{"formula": "Ba6Ga5O", "sg": "R-3c", "xc": "r2SCAN", "volume dependence of the magnetic moment, ∂ln m/∂ln V": 0.90, "inverse volume compressibility [GPa]": 32.3}
{"formula": "orthorhombic CoCs2O4Si", "sg": "Cmc21, #36", "xc": "r2SCAN+U", "volume dependence of the magnetic moment, ∂ln m/∂ln V": 0.01, "inverse volume compressibility [GPa]": 37.8}
{"formula": "Mn6CoIr", "sg": "Amm2", "xc": "r2SCAN", "volume dependence of the magnetic moment, ∂ln m/∂ln V": 0.70, "inverse volume compressibility [GPa]": 119}
{"formula": "rhombohedral Mn5Si2V", "sg": "R-3m, #166", "xc": "r2SCAN", "volume dependence of the magnetic moment, ∂ln m/∂ln V": 1.63, "inverse volume compressibility [GPa]": 227}
{"formula": "orthorhombic Ba5Ga2", "sg": "Ibam, #72", "xc": "r2SCAN", "volume dependence of the magnetic moment, ∂ln m/∂ln V": 7.95, "inverse volume compressibility [GPa]": 14.3}
{"formula": "tetragonal CeSi2", "sg": "I41/amd, #141", "xc": "r2SCAN", "volume dependence of the magnetic moment, ∂ln m/∂ln V": 1.27, "inverse volume compressibility [GPa]": 76.9}
{"formula": "tetragonal NiPd9Sn2", "sg": "P4/mmm, #123", "xc": "r2SCAN", "volume dependence of the magnetic moment, ∂ln m/∂ln V": 0.56, "inverse volume compressibility [GPa]": 168}
{"formula": "orthorhombic Al4CeCo", "sg": "Pmma, #51", "xc": "r2SCAN", "volume dependence of the magnetic moment, ∂ln m/∂ln V": 0.15, "inverse volume compressibility [GPa]": 87.4}
{"formula": "tetragonal ordered Zr0.5Ti0.5Fe", "sg": "P4/mmm, #123", "xc": "r2SCAN", "volume dependence of the magnetic moment, ∂ln m/∂ln V": 2.57, "inverse volume compressibility [GPa]": 97.5}
{"formula": "tetragonal Pt9Sc2V", "sg": "P4/mmm, #123", "xc": "r2SCAN", "volume dependence of the magnetic moment, ∂ln m/∂ln V": 2.17, "inverse volume compressibility [GPa]": 230}
{"formula": "beta-PaH3", "sg": "Pm-3n", "xc": "r2SCAN", "volume dependence of the magnetic moment, ∂ln m/∂ln V": 2.07, "inverse volume compressibility [GPa]": 102}
{"formula": "Fe4NaSb12 skutterudite", "xc": "r2SCAN", "volume dependence of the magnetic moment, ∂ln m/∂ln V": 3.05, "inverse volume compressibility [GPa]": 70.5, "experiment": "bulk modulus = 94 GPa (filled skutterudite, 300 K, high-pressure synchrotron powder XRD)"}